Simulation summary

Within PBE, ordered Sc$_{0.8}$In$_{0.2}$N (I4/mmm, No. 139) ((001) in-plane biaxial strain of +1.5%, no out-of-plane cell relaxation) is found to have a mean distance to the nearest neighbour of 2.250 Å, a shortest distance from Sc to its first shell of neighbours of 2.217 Å and a longest distance from Sc to its first shell of neighbours of 2.341 Å.
AlGeO$_8$SiTa (I$\bar{4}$m2, No. 119) (+0.5% isotropic strain within the (001) plane) was studied in LDA (remark: doubtful), where its hole mass (harmonic mean over directions) equals 1.404 m_e.
PdS$_2$ (P6$_3$/mmc, No. 194) was studied in PBEsol (remark: doubtful: it includes the strain energy of another functional's geometry), where its formation energy equals 0.03 eV per atom. Experiment gives PdS2 (Pbca) a formation enthalpy of -81 kJ/mol, or -0.28 eV/atom (298 K, thermochemical tables).
Within PBEsol, TiWCN (Pmm2) is found to have a density of states within about 0.2 eV of the Fermi level of 0.645 states/eV per atom and a mean Fermi velocity of 2.510 10⁵ m/s.
Within PBE+D3(BJ), MoReS4 (P-6m2) is found to have a volume of 17.0 Å³ per atom.
Within optB86b-vdW, Ge2Sn (P-3m1) is found to have a volume of 27.3 Å³ per atom.
Within PBE+U, ordered Cs$_{0.5}$K$_{0.5}$VF$_4$ (P4/nmm, No. 129) is found to have a formation energy of -3.23 eV per atom.
Within HSE06, a 2D sheet of SSeSn (remark: doubtful) is found to have an ionization energy of 6.83 eV.
O$_2$Sn (P4$_2$/nmc, No. 137) was studied in PBEsol, where its electron effective mass equals 0.13 electron masses. In the lab, O2Sn (P42/mnm) shows an electron mass of 0.3 m_e (density-of-states).
Within PBE+D3(BJ), ordered Hf$_{0.5}$Zr$_{0.25}$Ti$_{0.25}$S$_2$ (P2/m, No. 10) (+3.38% shear, axes [010] and [001]) is found to have a hole mass (harmonic mean over directions) of 0.532 m_e, an energy relative to the unstrained cell of 1.003 meV/atom and a shear stress of 0.472 GPa.
Within PBE+D3(BJ), WMoSe4 (P-3m1) is found to have a lattice constant a of 3.280 Å, a lattice constant c of 25.52 Å, a density of 8.320 g/cm³ and a mean distance to the nearest neighbour of 2.532 Å.
Within PBE, Co$_2$RuSi (Fm$\bar{3}$m, No. 225) is found to have a density of states within about 0.2 eV of the Fermi level of 1.149 states/eV per atom, a mean Fermi velocity of 2.530 10⁵ m/s, a spin polarisation near the Fermi level of -53.33 % and a largest spin moment on one atom of 1.460 μB.